Calculations on O3-NaRhO2 (space group R-3m) (-4.5% biaxial strain in the (0001) plane, other dimensions held) with HSE06@PBE yield a theoretical minimum direct band gap of 3.343 eV. Measurements on unstrained NaRhO2 (R-3m) find a band gap of 1.8 eV (298 K, UV-vis diffuse reflectance).